{"compound": "Ca2Sb", "space_group": "I4/mmm", "method": "PBE", "E_form [eV per atom]": -0.89}
{"compound": "CaMn2C2", "space_group": "#139", "method": "r2SCAN", "mass per unit volume [g/cm^3]": 4.64, "cohesive energy [eV per atom]": 4.84, "DOS at the Fermi level [per eV per atom]": 0.257}
{"compound": "CsMg(N3)3", "space_group": "R-3", "method": "r2SCAN", "mass per unit volume [g/cm^3]": 2.29, "E_compound − E_competing phases [meV/atom]": 149, "cohesive energy [eV per atom]": 4.20}
{"compound": "MgH5AsO6", "space_group": "#1", "method": "r2SCAN+rVV10", "average volume per atom [Å³ per atom]": 7.5}
{"compound": "NaMn2O4", "space_group": "#74", "method": "r2SCAN+U", "theoretical minimum direct band gap [eV]": 1.16}
{"compound": "K3Ag3Bi2", "space_group": "R-3m", "method": "r2SCAN", "net magnetic moment μ [μ_B/atom]": 0.00}
{"compound": "K2SnBr6", "space_group": "P21", "method": "r2SCAN+rVV10", "average volume per atom [Å³ per atom]": 33.2}
{"compound": "elpasolite Cs2LiLaCl6", "method": "r2SCAN+rVV10", "net magnetic moment μ [μ_B/atom]": 0.00}
{"compound": "NiO", "space_group": "#194", "method": "HSE06", "theoretical minimum direct band gap [eV]": 4.50, "mass per unit volume [g/cm^3]": 6.76, "experimental value": "NiO (R-3m): band gap = 4.0 eV (powder, O K-edge x-ray emission and absorption); NiO (bunsenite, Fm-3m): density = 6.85 g/cm³ (from cell volume)"}
{"compound": "UOsAl", "space_group": "#63", "method": "r2SCAN", "average volume per atom [Å³ per atom]": 17.4}
{"compound": "Tl2HfO3", "space_group": "#63", "method": "r2SCAN+rVV10", "E_form [eV per atom]": -2.11}
{"compound": "CePtAl4Si2", "space_group": "P4/mmm", "method": "r2SCAN", "mass per unit volume [g/cm^3]": 5.72, "E_compound − E_competing phases [meV/atom]": -34, "cohesive energy [eV per atom]": 4.86, "DOS at the Fermi level [per eV per atom]": 0.37}
{"compound": "V4CrIrSi2", "space_group": "#6", "method": "r2SCAN", "E_form [eV per atom]": -0.56}
{"compound": "CuCl2", "space_group": "#9", "method": "r2SCAN+rVV10", "mass per unit volume [g/cm^3]": 3.67, "E_compound − E_competing phases [meV/atom]": 30, "cohesive energy [eV per atom]": 3.02, "experimental value": "CuCl2 (C2/m): cohesive energy = 192.4 kcal/mol (298 K); CuCl2 (monoclinic, C2/m): density = 3.4 g/cm³ (298 K)"}
{"compound": "KBrF4", "space_group": "I4/mcm", "method": "r2SCAN", "average volume per atom [Å³ per atom]": 17.5, "experimental value": "volume = 17.63 Å³/atom (diffraction)"}
{"compound": "TlGaO2", "space_group": "#122", "method": "HSE06", "theoretical minimum direct band gap [eV]": 3.49}